Computed values

DFT-PBE gives rhombohedral nickel oxide (space group R-3m, rhombohedral) a largest spin moment on one atom of 1.397 μB. In experiments on it, the ordered moment is 1.94 μB (for Ni, 2 K, neutron powder diffraction).

DFT-PBE predicts that trigonal ScCu2InO4 (space group P-3m1, trigonal) has an elastic constant C33 of 324.3 GPa, an elastic constant C44 of 18.54 GPa, a Poisson's ratio (Hill average) of 0.358, a longitudinal speed of sound in a polycrystal of 5.835 km/s, a transverse speed of sound in a polycrystal of 2.744 km/s and an elastic Debye temperature of 383.6 K.

HSE06@PBE gives orthorhombic silica (space group Pna2_1, orthorhombic) (+3% uniaxial strain along [001], other dimensions held) a calculated band gap of 7.30 eV. In experiments on unstrained SiO2 (quartz, P3121), the band gap is 9.0 eV (approximate).

rigid-ion Morse (force field) gives MgZnO2 (space group Pmmn) (+3.6% uniaxial strain along [001], other dimensions held) an energy relative to the unstrained cell of 11.17 meV/atom and a uniaxial stress, positive in tension of 10.24 GPa.

DFT-PBE gives Er3Co3Hg (space group Cmcm) a volume of 19.3 Å³/atom.

optB88-vdW gives hexagonal GaC6 (space group P6/mmm, hexagonal) a calculated band gap of 0.00 eV.

DFT-r2SCAN gives monoclinic KNaH2S2 (space group Pm, monoclinic) (-1.5% biaxial strain in the (001) plane) a calculated band gap of 3.69 eV.

SevenNet-0 (machine-learned potential) gives BaCdSi2 (space group Amm2) (remark: doubtful: it relaxed to a cell whose proportions differ from the given one's by over 8%) a formation energy of -0.20 eV/atom.